{"formula": "MgVI4", "sg": "R-3m", "case": "under uniaxial strain of +3.6% in the [11-20] direction, other dimensions fixed", "xc": "HSE06+D3(BJ)", "net magnetic moment [μB/atom]": 0.5}
{"formula": "Pt2CoNiCu2Al4", "sg": "Cm", "xc": "r2SCAN+rVV10", "formation energy [eV/atom]": -0.4}
{"formula": "Y2TeS", "sg": "R-3m", "xc": "r2SCAN", "lattice constant a [Å]": 4.091, "lattice constant c [Å]": 20.75, "density [g/cm³]": 5.590, "mean distance to the nearest neighbour [Å]": 2.842}
{"formula": "ilmenite-type ZnTiO3", "case": "-1.2% equibiaxial strain in (0001)", "xc": "r2SCAN", "remark": "without LO-TO splitting", "highest zone-center phonon frequency [cm-1]": 721}
{"formula": "Cs2SICl3Br2", "sg": "Fmm2", "xc": "PBEsol", "formation energy [eV/atom]": -1.1}
{"formula": "PtPdSe4", "sg": "P21/c", "case": "+3% equibiaxial strain in (001)", "xc": "M06-2X", "calculated band gap [eV]": 3.0}
{"formula": "ScPdCuNi3", "sg": "R3m", "xc": "PBEsol", "density of states within about 0.4 eV of the Fermi level [states/eV per atom]": 1.181, "shear modulus (Hill average) [GPa]": 81.89, "Young's modulus (Hill average) [GPa]": 213.2, "highest zone-centre vibration of the computed cell [cm⁻¹]": 374.7, "energy of mixing from ScPdNi4 and ScPdCu4 in the F-43m structure [meV/atom]": 4.570, "Poisson's ratio (Hill average)": 0.302}
{"formula": "TiPd2", "sg": "I4/mmm", "case": "under uniaxial strain of -2% in the [001] direction", "xc": "HSE06", "lowest optical phonon at the zone centre (negative if imaginary) [cm⁻¹]": 142.4}
{"formula": "GeF4", "sg": "I-43m", "xc": "r2SCAN+rVV10+SOC", "volume [Å³/atom]": 15, "experiment": "volume = 16.50 Å³/atom (diffraction)"}
{"formula": "K2AcLaO4", "sg": "P2/m", "xc": "PBEsol", "hole mass (harmonic mean over directions) [m_e]": 1.255, "shear modulus (Hill average) [GPa]": 34.74, "Young's modulus (Hill average) [GPa]": 88.67, "Poisson's ratio (Hill average)": 0.276, "longitudinal speed of sound in a polycrystal [km/s]": 4.496}
{"formula": "TaPt", "sg": "P4/nmm", "case": "+1.5% equibiaxial strain in (100)", "xc": "optB88-vdW", "volume [Å³/atom]": 17}
{"formula": "La2Ag4ZnIn3", "sg": "Amm2", "xc": "PBEsol", "remark": "doubtful", "density of states within about 0.2 eV of the Fermi level [states/eV per atom]": 0.655}
{"formula": "BaCu2GeS3Se", "sg": "P1", "xc": "r2SCAN+D3(BJ)", "mean electron effective mass [m_e]": 0.44}
{"formula": "Rb2SICl3Br2", "sg": "Fmm2", "xc": "r2SCAN", "formation energy [eV/atom]": -1.1}
{"formula": "Mg3GeTe4", "sg": "I-42m", "xc": "r2SCAN", "lowest optical phonon at the zone centre (negative if imaginary) [cm⁻¹]": 44.36, "mean electronic relative permittivity": 6.499, "long-wavelength refractive index (mean over directions)": 2.549}
{"formula": "LiAgZnSiSe4", "sg": "I-4", "xc": "r2SCAN", "mean electron effective mass [m_e]": 0.21}